How well do first-principles methods describe C6H18I6N2Pb (P21/c)?

### Volume
| source | value | notes |
|---|---|---|
| r2SCAN+rVV10 | 15.82 Å³/atom | calculated |
| experiment | 16.12 Å³/atom | 173 K, diffraction |